Computed values

Within optPBE-vdW, Sr2ZrAu3Sb4 in P-4m2 is found to have a formation energy of -0.56 eV per atom.

GeNb2C2Sn in I-4m2 was studied in hybrid DFT (HSE06), where its formation energy equals 0.68 eV per atom.

AsNS2F6 in C2/m (at 2 GPa) was studied in HSE06+D3, where its lattice constant a equals 9.257 Å, its lattice constant b equals 6.248 Å, its lattice constant c equals 5.102 Å, its density equals 3.005 g/cm³, its mean distance to the nearest neighbour equals 1.658 Å and its shortest distance from As to its first shell of neighbours equals 1.735 Å. In the lab, AsNS2F6 (C2/m) shows a = 9.554, b = 6.597, c = 5.302 Å (single crystal, 293 K, single-crystal X-ray diffraction, on the paper's own axes). In the lab, AsNS2F6 (monoclinic, C2/m) at ambient pressure shows a density of 2.66 g/cm³ (single crystal, 293 K, X-ray density, X-ray diffraction).

Within DFT (LDA), B5AlN4P2 in R3 (-0.5% biaxial strain in the (0001) plane) is found to have a computed smallest direct gap of 2.561 eV.

LiNaBi2Te4 in Imma (ordering with Imma symmetry, 62% of pairs unlike) was studied in SOGGA (remark: doubtful: it includes the strain energy of another functional's geometry), where its formation energy equals -0.42 eV per atom.

Na2ScPSe2S2 in P2/m was studied in DFT (LDA), where its mean electron effective mass equals 0.25 electron masses.

Ru3Rh in Pmm2 (keeping the Ru3Co lattice) was studied in DFT (LDA), where its density of states within about 0.2 eV of the Fermi level equals 0.823 states/eV per atom and its mean Fermi velocity equals 5.421 10⁵ m/s.

Within DFT (PBEsol), Ti4WIn3 in P4/mmm is found to have a volume of 17.8 Å³ per atom.

Within DFT (PBEsol), CuSnBiSb in Pm is found to have a computed band gap of 0.00 eV.

Ta5W2 in I4/mmm was studied in DFT (PBEsol), where its computed band gap equals 0.00 eV.

Within PET-OMat-S (machine-learned potential), Au9CuAg2 in Cmmm (at p = 4 GPa) is found to have a volume of 16.9 Å³ per atom.

Ca2YS3 in P-3m1 was studied in DFT (r2SCAN), where its elastic constant C33 equals 124.6 GPa, its elastic constant C44 equals 60.96 GPa, its Poisson's ratio (Hill average) equals 0.221, its longitudinal speed of sound in a polycrystal equals 6.482 km/s, its transverse speed of sound in a polycrystal equals 3.879 km/s and its elastic Debye temperature equals 454.5 K.